Computed values

Compound, Space group, System, Functional, Remark, Theoretical bandgap [eV], measured
CaMg2N2, P-3m1, -, GLLB-SC, -, 4.2, "band gap = 3.2 eV (trigonal P-3m1, powder, 300 K, diffuse reflectance)"
ScInAlN3, P3m1, -, PW91, -, 1.7, -
rock-salt InN, Fm-3m, -, GGA-PBEsol, doubtful: the gap is so narrow that the bands may be crossed or inverted, 0.0, InN (P63mc): band gap = 0.7 eV (approximate)
cubic CaF2, -, biaxially strained by -1.5% in the (001) plane, GW (G0W0@PBE), -, 10.7, unstrained CaF2 (Fm-3m): band gap = 12.0 eV (approximate value)
NbVFe2Sb2, P-4m2, -, MS2, -, 0.6, -
rock-salt NaBr, Fm-3m, under 0.5 GPa, HSE, -, 5.4, NaBr (Fm-3m) at ambient pressure: band gap = 7.7 eV (single crystal)
ordered Ga0.5Al0.5Sb, I-42d, -, HSE06@PBE, -, 1.3, -
ordered Zr0.5Ti0.5N, P4/mmm, -, GGA-PBEsol, -, 0.0, -
ZnO, -, uniaxially strained by +1.5% along [0001], vdW-DF-cx, -, 0.7, unstrained ZnO (P63mc): band gap = 3.2 eV (bulk)
rhombohedral KNbO3, R3m, biaxially strained by -0.75% in the (0001) plane, GGA-PBE, -, 2.1, -
O3-NaRhO2, R-3m, biaxially strained by -4.5% in the (0001) plane, revPBE, -, 1.3, "unstrained NaRhO2 (R-3m): band gap = 1.8 eV (298 K, UV-vis diffuse reflectance)"
TiTaN2, P-6m2, -, r²SCAN, -, 0.0, -
Na2O, Fm-3m, -, HSE06@PBE, -, 3.5, -
B2 MgSc, -, -, r²SCAN, -, 0.0, -
rock-salt PbSe, -, -, GGA-PBE, -, 0.3, band gap = 0.27 eV (halite)
AgIn, P3m1, -, GGA-PBE, -, 0.0, -